Calculated properties

formula; space group; system; expt.; method; remark; result
tetragonal Ga2 S8 Zn5; I-4m2, tetragonal; -; -; DFT (PBEsol); -; static dielectric constant 9.6
orthorhombic Cd5 Cu1 Pd2; Cmmm, orthorhombic; -; -; DFT (PBEsol); -; formation energy -0.19 eV/atom
orthorhombic Nb11 Os1; Immm, orthorhombic; -; -; SevenNet-0 (machine-learned potential); -; "shear modulus (Hill average) 12.83 GPa; Young's modulus (Hill average) 37.63 GPa; Poisson's ratio (Hill average) 0.467; longitudinal speed of sound in a polycrystal 4.698 km/s; transverse speed of sound in a polycrystal 1.169 km/s; elastic Debye temperature 152.0 K"
tetragonal Ba1 Cd1 Sr2; P4mm, tetragonal; -; -; HSE06 hybrid DFT; -; bulk modulus 15 GPa
trigonal Hf1 O6 Sn2; P-31m, trigonal; -; -; HSE06+BSE; -; refractive index at 589 nm with excitons 2.078
Hf2S; P63/mmc; +1.5% biaxial strain in the (0001) plane, other dimensions held; -; MACE-MPA-0 (machine-learned potential); -; lowest optical phonon at the zone centre (negative if imaginary) 63.62 cm⁻¹
cubic Ag1 S2; Pa-3, cubic; -; -; DFT (PBEsol); -; bulk modulus 73 GPa
rhombohedral Mg1 Se2 Te3 Zn4; R3m, rhombohedral; -; -; SevenNet-l3i5 (machine-learned potential); without LO-TO splitting; highest zone-center phonon 263 cm-1
orthorhombic Al1 La1 Zn1; Imm2, orthorhombic; +1% biaxial strain in the (001) plane; -; HSE06 hybrid DFT; -; calculated band gap 0.00 eV
monoclinic Cd2 Hg1 Mg1 S4; Pm, monoclinic; -; -; OFR2; -; volume 24.4 Å³/atom
orthorhombic Al2 In1 Mg1 Sr1; Imm2, orthorhombic; -; -; DFT-LDA; -; formation energy -0.28 eV/atom
monoclinic Ge2 Si5 Sn1; Cm, monoclinic; -; -; GFN1-xTB (tight binding); -; volume 24.8 Å³/atom
InAlAsP; Pmmn; -; -; WC; doubtful: the cells may differ in a second way, such as a distortion that only some of them made, so their differences needn't come from the stated change; density of states within about 0.2 eV of the Fermi level 0.480 states/eV per atom
beta-NaFeO2-type zinc germanium nitride; -; -; band gap = 3.2 eV (powder, diffuse reflectance at room temperature); HSE06 hybrid DFT; -; calculated band gap 3.29 eV
hexagonal Cd1 Mg3 O4; P-6m2, hexagonal; -; -; BEEF-vdW; -; formation energy -2.26 eV/atom
orthorhombic In1 O3 P1; Cmc2₁, orthorhombic; -; -; r2SCAN meta-GGA; -; formation energy -1.94 eV/atom
tetragonal Sb1 Ta1 Ti2; P4/mmm, tetragonal; -; -; TM; -; "density of states within about 0.2 eV of the Fermi level 0.713 states/eV per atom; mean Fermi velocity 3.462 10⁵ m/s"
Sr2Pb4Te5S; C2/m; on the lattice of Sr2Sn4Te5S; -; DFT (PBEsol); without LO-TO splitting; highest zone-center phonon 211 cm-1
trigonal S1 Se7 Sn4; P3m1, trigonal; -; -; rVV10; -; "shear modulus (Hill average) 17.09 GPa; Young's modulus (Hill average) 44.10 GPa; elastic constant C11 93.98 GPa; elastic constant C12 28.81 GPa; elastic constant C13 20.57 GPa"
trigonal C1 N1 V4; P-3m1, trigonal; -; -; r2SCAN meta-GGA; -; "resistivity from phonons at 300 K (in the basal plane) 22.64 μΩ cm; resistivity from phonons at 300 K (along c) 17.58 μΩ cm; electron-phonon coupling constant λ 0.360; electrons' mean free path at 300 K 5.827 nm"
trigonal Ag1 Cl6 Mn1 Sc1; P312, trigonal; on the lattice of KScMnCl6; -; r²SCAN+rVV10; -; largest spin moment on one atom 4.595 μB
cubic tungstic oxide; Im-3, cubic; -; WO3 (monoclinic, P21/c): formation enthalpy = -842.7 kJ/mol (298 K); DFT (PBEsol); -; formation energy -2.18 eV/atom
cubic Ca6 Hf1 S8; Fm-3m, cubic; -; -; r²SCAN+D3(BJ); -; formation energy -2.44 eV/atom
TiTaMo2Ge2; P4mm; -; -; DFT (PBEsol); without LO-TO splitting; highest zone-center phonon 275 cm-1